- orthorhombic AlTaW₄ (space group No. 65): EAM (force field) polycrystalline shear modulus in the Voigt-Reuss-Hill approximation 102.4 GPa, Young's modulus (Voigt–Reuss–Hill average) 265.6 GPa, isotropic Poisson ratio (VRH) 0.297, vL (polycrystal) 4.742 km/s, speed of sound (shear waves, polycrystal) 2.549 km/s, θD^el 332.4 K
- trigonal MoS₅Se₃W₃ (space group No. 156): rVV10 min. optical phonon freq. at Γ (imag. as negative) 15.42 cm-1
- L10 CoPt (space group P4/mmm): PBEsol net magnetic moment μ 1.11 μ_B/atom [experimental value: net moment = 1.2 μB/atom]
- cubic AlCu₄Mg (space group No. 216): rVV10 volume 14.0 Å^3/atom
- tetragonal Al₃Y₄Zn (space group No. 123): HISS DOS within ~0.2 eV of EF 0.341 states/eV per atom
- tetragonal AuPt₅ (space group No. 123), (001) biaxial strain, ε = -2.4%: r2SCAN strain perpendicular to the (001) plane 3.576 %
- trigonal O₆Sc₂SrZr (space group No. 164): r2SCAN volume 13.7 Å^3/atom
- tetragonal BaClO₂Y (space group No. 99): PET-MAD-S 1.6+D3(BJ) (machine-learned potential) volume 22.9 Å^3/atom
- rhombohedral Ge₄Sn₃ (space group No. 166): PET-OMAD-S (machine-learned potential) bulk elastic modulus 51 GPa
- hexagonal C₂N₃Nb₃Ta₂ (space group No. 187): PBEsol ΔHf -0.91 eV per atom
- cubic NbZr (space group No. 221): r²SCAN+SOC DOS within ~0.2 eV of EF 1.888 states/eV per atom
- tetragonal Au₆LiPd (space group No. 139): LDA (VWN) DOS within ~0.2 eV of EF 0.340 states/eV per atom
- AlB2-type ZrB2 (space group P6/mmm): r2SCAN DOS within ~0.4 eV of EF 0.092 states/eV per atom
- Ca2Al2O5 (space group Fmmm): LDA calculated energy band gap 3.49 eV
- cubic CaSe₄Zn₃ (space group No. 215): TASK calculated smallest direct gap 2.868 eV
- orthorhombic Br₄Cs₃Fr (space group No. 65): PBEsol (remark: doubtful) directionally averaged hole effective mass (harmonic mean) 1.522 m_0